Calculated properties

rhombohedral SbI3 in R-3 | DFT-HSE06 | a-axis lattice constant: 7.828 angstrom | lattice parameter c: 22.953 angstrom; vs observed: a = 7.485, c = 20.93 Å (trigonal (red), AsI3 type, 298 K, X-ray powder diffraction)
Bi2MnTe4 in R-3m | optB86b-vdW | a-axis lattice constant: 4.314 angstrom | lattice parameter c: 41.006 angstrom; vs observed: a = 4.324, c = 40.888 Å (295 K, X-ray powder diffraction)
PtPb in P63/mmc | DFT-PBEsol | a-axis lattice constant: 4.301 angstrom; vs observed: a = 4.25, c = 5.46 Å (NiAs type (B8))
δ-TaN in Fm-3m | DFT-r2SCAN | a-axis lattice constant: 4.399 angstrom; vs observed: a = 4.336 Å (δ, NaCl type, 298 K)